Computed values

In experiments on Ba2In2O5 (Ima2), the optical gap is 2.94 eV (at an unstated temperature, by diffuse reflectance spectroscopy, on a polycrystal).
Task: estimate the HSE result for the (001) surface of Ba2In2O5 (C2/m) (11.9 Å film).
Answer: calculated smallest direct gap 2.638 eV